Simulation summary

## Ba2Sr2Se3Te (space group I4/mmm)
r2SCAN meta-GGA results
V/N: 35.9 Å^3/atom

## Co3CuAl4 (space group P4/mmm), -1.2% uniaxial strain along [100]
r2SCAN meta-GGA results
c-axis lattice parameter: 11.73 Å
density: 6.246 g cm⁻³
average nearest-neighbour interatomic distance: 2.454 Å
shortest bond length from Cu to its first coordination sphere: 2.552 Å
largest Cu–ligand distance in the first coordination shell: 3.013 Å
mean lateral strain ε_lat: 0.362 %

## Cd2SeTe (space group R3m)
Stillinger-Weber (force field) results
single-crystal elastic constant C44: 22.36 GPa
ν_VRH: 0.282
longitudinal wave velocity of the polycrystalline aggregate: 3.698 km s⁻¹
polycrystalline transverse sound velocity: 2.038 km s⁻¹
Θ_D (elastic): 215.9 K

## ScRhPb (space group Pnma)
MACE-MPA-0 (machine-learned potential) results
V/N: 20.9 Å^3/atom

## NpAl3 (space group Pm-3m), +3% uniaxial strain along [110]
DFT (PBEsol) results
remark: not the ground state
lowest optical phonon frequency at Γ (imaginary shown as negative): 170.6 1/cm

## Mg3YLu2Co2Au (space group Amm2)
vdW-DF-C09 results
density of states N(E) averaged over approximately E_F ± 0.2 eV: 0.786 states/eV per atom

## La4NiPt3Sn2 (space group Cm)
WC results
density of states N(E) averaged over approximately E_F ± 0.2 eV: 0.708 states/eV per atom

## Fe5Co2Pt (space group R3m)
DFT (PBEsol) results
density of states N(E) averaged over approximately E_F ± 0.2 eV: 0.893 states/eV per atom
near-E_F spin polarization: -58.74 %
largest atomic spin magnetic moment: 2.742 μB

## In4NPSb2 (space group R3m)
PET-MAD-S 1.6 (machine-learned potential) results
single-crystal elastic constant C44: 19.07 GPa
ν_VRH: 0.349
empirical Vickers hardness estimate: 2.765 GPa
longitudinal wave velocity of the polycrystalline aggregate: 3.727 km s⁻¹
polycrystalline transverse sound velocity: 1.793 km s⁻¹
Θ_D (elastic): 199.4 K

## CaTiAs2O8 (space group C2/m), on the lattice of CaTiP2O8
r2SCAN meta-GGA results
remark: doubtful
hole effective mass (harmonic mean over directions): 2.531 m_0

## InSeF (space group C2/m)
r2SCAN+D3(BJ) results
hole effective mass (harmonic mean over directions): 0.690 m_0
shear modulus (VRH average): 11.90 GPa
aggregate Young's modulus Y (VRH): 31.55 GPa
ν_VRH: 0.325

## Al5SeS4 (space group Immm)
PET-OMAD-S (machine-learned potential) results
bulk modulus B: 68 GPa

## USn2 (space group Cmmm)
DFT (PBEsol) results
density of states N(E) averaged over approximately E_F ± 0.2 eV: 2.082 states/eV per atom
near-E_F spin polarization: 64.48 %
largest atomic spin magnetic moment: 2.080 μB
expt.: ordered moment 1.56 μB (for U, 1.5 K, neutron powder diffraction)

## MnMoPtNi (space group Pmmm)
MS-PBEl results
remark: doubtful
density of states N(E) averaged over approximately E_F ± 0.2 eV: 0.699 states/eV per atom
mean carrier speed at the Fermi energy: 2.795 10⁵ m/s
near-E_F spin polarization: -33.21 %
largest atomic spin magnetic moment: 3.023 μB

## Zr7TaSi8 (space group Cm)
PET-OMAD-S (machine-learned potential) results
remark: without LO-TO splitting
highest Γ-point phonon frequency: 416 1/cm

## AlSe (space group Fm-3m)
DFT-LDA results
density of states N(E) averaged over approximately E_F ± 0.2 eV: 0.440 states/eV per atom
mean carrier speed at the Fermi energy: 8.734 10⁵ m/s

## anatase (TiO2), -1% biaxial strain in the (001) plane
PBE0 results
theoretical VBM–CBM gap: 4.56 eV
expt.: unstrained TiO2 (anatase, I41/amd): band gap 3.2 eV (bulk value)

## CoNi2InSb (space group P3m1)
r2SCAN meta-GGA results
bulk modulus B: 142 GPa

## Sn2S3Se (space group P-1), -3.6% biaxial strain in the (001) plane
r2SCAN+D3(BJ) results
remark: doubtful
effective mass of electrons: 0.35 m_0

## LuBiO3 (space group R3c)
DFT (PBEsol) results
shear modulus (VRH average): 33.39 GPa
aggregate Young's modulus Y (VRH): 89.49 GPa
single-crystal elastic constant C11: 166.8 GPa
single-crystal elastic constant C12: 104.0 GPa
single-crystal elastic constant C13: 55.45 GPa
single-crystal elastic constant C33: 114.1 GPa

## B6As5Sb (space group Cm), +2% biaxial strain in the (001) plane
DFT (PBEsol) results
effective mass of electrons: 0.29 m_0

## In3Al2N4Sb (space group R3m)
r2SCAN meta-GGA results
V/N: 16.6 Å^3/atom

## V9MoW (space group Cm), at 3 GPa
MACE-MPA-0 (machine-learned potential) results
V/N: 13.7 Å^3/atom

## Tl4SeS (space group R-3m)
MACE-MPA-0 (machine-learned potential) results
V/N: 34.7 Å^3/atom

## Nb3CrC3 (space group R3m), +1.5% biaxial strain in the (0001) plane, other dimensions held
r2SCAN meta-GGA results
density of states N(E) averaged over approximately E_F ± 0.2 eV: 0.310 states/eV per atom
strain energy: 10.63 meV per atom
mean in-plane stress σ_∥ (positive = tensile): 9.621 GPa

## AuCuO (space group P2_1/m), +0.5% biaxial strain in the (100) plane
DFT (PBEsol) results
V/N: 14.8 Å^3/atom

## Pb4Sn2SeTe5 (space group P3m1)
r2SCANh results
theoretical direct band gap: 0.876 eV

## YbAu3B2 (space group P6/mmm)
r2SCAN meta-GGA results
remark: doubtful: two programs disagree under PBEsol
formation energy: 0.09 eV/atom

## Ti2CrZn (space group P4/mmm)
HSE06 hybrid DFT results
density of states N(E) averaged over approximately E_F ± 0.2 eV: 0.566 states/eV per atom
mean carrier speed at the Fermi energy: 3.449 10⁵ m/s

## CdBi2S4 (space group R-3m), +0.75% uniaxial strain along [1-100]
PBEsol+D3(BJ) results
hole effective mass (harmonic mean over directions): 0.341 m_0
strain energy: 0.313 meV per atom
σ (uniaxial, tension positive): 0.600 GPa

## Ba2Au2Zn (space group C2/m), -1.6% biaxial strain in the (001) plane
WC results
theoretical VBM–CBM gap: 0.00 eV

## CsRbOsO4 (space group I-4), I-4 order with 78% unlike pairs
SevenNet-l3i5 (machine-learned potential) results
formation energy: -1.35 eV/atom